[HSE06@PBE] Zn3S2Se [C222]: computed E_g (direct) = 2.195 eV
[HSE06@PBE] monoclinic zirconium tetrachloride (ZrCl4) [P2/c], pressure: 2 GPa: computed E_g (direct) = 4.928 eV
[HSE06@PBE] MgZnO2 [P3m1], +3% biaxial strain in the (11-20) plane, other dimensions held: computed E_g (direct) = 3.305 eV [experiment: MgZnO2 (alloy, P63mc): band gap = 4.5 eV (film)]
[DFT (LDA)] monoclinic TiSiN2O [Cc]: computed E_g (direct) = 2.385 eV